{"formula": "orthorhombic barium titanate", "sg": "C222₁, no. 20", "xc": "PBEsol0", "computed smallest direct gap [eV]": 4.338, "observed": "BaTiO3 (P4mm): smallest direct gap = 3.05 eV (298 K, optical absorption)"}
{"formula": "Hg2SSe", "sg": "P3m1", "case": "+3% biaxial strain in the (0001) plane", "xc": "DFT-PBEsol", "computed band gap [eV]": 0.00}
{"formula": "orthorhombic SrYIr₄C₄", "sg": "F222, no. 22", "xc": "rSCAN", "remark": "doubtful: it includes the strain energy of another functional's geometry", "formation energy [eV per atom]": 0.07}
{"formula": "tetragonal BaSrZr₂O₆", "sg": "P4/mmm, no. 123", "xc": "DFT-PBEsol", "volume [Å³ per atom]": 14.4}
{"formula": "tetragonal SnSi₉", "sg": "I-4m2, no. 119", "xc": "SevenNet-l3i5 (machine-learned potential)", "formation energy [eV per atom]": 0.07}
{"formula": "trigonal HgZnS₂", "sg": "P3m1, no. 156", "case": "+2.25% shear strain between [1-100] and [11-20]", "xc": "Stillinger-Weber (force field)", "energy relative to the unstrained cell [meV/atom]": 1.107, "shear stress [GPa]": 0.710}
{"formula": "tetragonal CrHfCN", "sg": "P4/mmm, no. 123", "xc": "DFT-PBE", "formation energy [eV per atom]": -0.73}
{"formula": "gray tin (tin)", "xc": "GFN1-xTB (tight binding)", "energy relative to the β-tin structure [meV/atom]": 642.6}
{"formula": "tetragonal MnFeNi₆", "sg": "P4/mmm, no. 123", "xc": "SevenNet-l3i5 (machine-learned potential)", "shear modulus (Hill average) [GPa]": 77.85, "Young's modulus (Hill average) [GPa]": 203.7, "elastic constant C11 [GPa]": 312.4, "elastic constant C12 [GPa]": 79.26, "elastic constant C13 [GPa]": 145.5, "elastic constant C33 [GPa]": 228.9}
{"formula": "monoclinic W₄S₅Se₃", "sg": "Pm, no. 6", "case": "Pm order with 55% unlike pairs", "xc": "GW (G0W0 from PBE)", "computed smallest direct gap [eV]": 1.643}
{"formula": "α-Ga₄GeO₈", "sg": "C2/m, no. 12", "case": "at 12 GPa", "xc": "GFN1-xTB (tight binding)", "volume [Å³ per atom]": 10.5, "observed": "Ga4GeO8 (C2/m) at ambient pressure: volume = 10.84 Å³/atom (diffraction)"}
{"formula": "orthorhombic W₃Ge₂Si₄", "sg": "Fmm2, no. 42", "case": "-0.8% biaxial strain in the (010) plane", "xc": "DFT-PBE", "remark": "doubtful", "density of states within about 0.2 eV of the Fermi level [states/eV per atom]": 0.110}
{"formula": "rhombohedral Rb₂Cs₂PBr", "sg": "R-3m, no. 166", "case": "on the lattice of Rb2Cs2PCl", "xc": "PET-MAD-S 1.6 (machine-learned potential)", "bulk modulus [GPa]": 13}
{"formula": "MgCd2ZnO4", "sg": "P3m1", "xc": "DFT-PBE", "lattice constant a [Å]": 3.434, "lattice constant c [Å]": 11.35, "density [g/cm³]": 5.423, "mean distance to the nearest neighbour [Å]": 2.045}
{"formula": "zincblende zinc sulfide", "case": "+2% biaxial strain in the (111) plane", "xc": "DFT-PBE", "lowest optical phonon at the zone centre (negative if imaginary) [cm⁻¹]": 242.1, "mean electronic relative permittivity": 5.965, "long-wavelength refractive index (mean over directions)": 2.442, "observed": "unstrained ZnS (F-43m): electronic permittivity = 5.13, refractive index = 2.26 (infrared ATR material)"}
{"formula": "KI", "sg": "Fm-3m", "xc": "revPBE+D3(BJ)", "computed smallest direct gap [eV]": 4.253, "observed": "band gap = 6.3 eV"}
{"formula": "SnBi₂Te₄", "case": "freestanding sheet", "xc": "DFT-PBE", "remark": "without LO-TO splitting", "highest zone-center phonon [cm⁻¹]": 138}
{"formula": "hexagonal Sn₂SiC", "sg": "P-6m2, no. 187", "xc": "DFT (LDA)", "volume [Å³ per atom]": 22.1}
{"formula": "SnReSe4", "sg": "P3m1", "xc": "rev-vdW-DF2", "magnetic moment [μB per atom]": 0.14}
{"formula": "MoSSe", "case": "freestanding sheet", "xc": "DFT (LDA)", "remark": "doubtful: it includes the strain energy of another functional's geometry", "formation energy [eV per atom]": -0.88}
{"formula": "SnPtS₂Se₂", "case": "freestanding sheet", "xc": "hybrid DFT (HSE06)", "remark": "doubtful: the k-points may have missed a band edge, or a crossing of bands", "computed band gap [eV]": 1.59}
{"formula": "rutile titanium dioxide", "sg": "P4₂/mnm, no. 136", "xc": "GFN1-xTB (tight binding)", "volume [Å³ per atom]": 9.3, "observed": "volume = 10.41 Å³/atom (diffraction)"}
{"formula": "orthorhombic Ni₂GeSi", "sg": "Pmn2₁, no. 31", "case": "-3.6% uniaxial strain along [100]", "xc": "DFT-PBE", "density of states within about 0.2 eV of the Fermi level [states/eV per atom]": 0.336, "energy relative to the unstrained cell [meV/atom]": 2.618, "uniaxial stress, positive in tension [GPa]": -0.926}
{"formula": "La2ScAl3O9", "sg": "Cmmm", "case": "at 8 GPa", "xc": "MACE-MPA-0+D3(BJ) (machine-learned potential)", "volume [Å³ per atom]": 10.0}
{"formula": "tetragonal Sr₂PbTiO₆", "sg": "P4/mmm, no. 123", "xc": "HSEsol", "computed band gap [eV]": 1.58}
{"formula": "monoclinic GeSi₃O₈", "sg": "C2, no. 5", "case": "+1% biaxial strain in the (001) plane, other dimensions held", "xc": "GLLB-SC", "computed smallest direct gap [eV]": 8.048}
{"formula": "δ-vanadium pentoxide", "sg": "C2/c, no. 15", "xc": "DFT-PBE", "formation energy [eV per atom]": -2.15, "observed": "V2O5 (Pmmn): formation enthalpy = -1552 kJ/mol, or -2.298 eV/atom (298 K)"}
{"formula": "cubic Ba₂BiTaSe₆", "sg": "Fm-3m, no. 225", "xc": "MACE-MPA-0 (machine-learned potential)", "volume [Å³ per atom]": 31.6}
{"formula": "trigonal GeBi₃SbTe₇", "sg": "P3m1, no. 156", "case": "at 1 GPa", "xc": "LDA (VWN)", "remark": "doubtful: the gap is so narrow that the bands may be inverted", "hole mass (harmonic mean over directions) [m_e]": 0.054}
{"formula": "B2 MgSc", "xc": "r2SCAN+rVV10", "volume [Å³ per atom]": 23.1}
{"formula": "Ru11Mo", "sg": "Pmm2", "case": "+3% uniaxial strain along [100]", "xc": "GFN1-xTB (tight binding)", "energy relative to the unstrained cell [meV/atom]": 11.30, "uniaxial stress, positive in tension [GPa]": 7.749}
{"formula": "trigonal Ga₄N₃As", "sg": "P3m1, no. 156", "xc": "DFT-PBE", "density of states within about 0.2 eV of the Fermi level [states/eV per atom]": 0.129}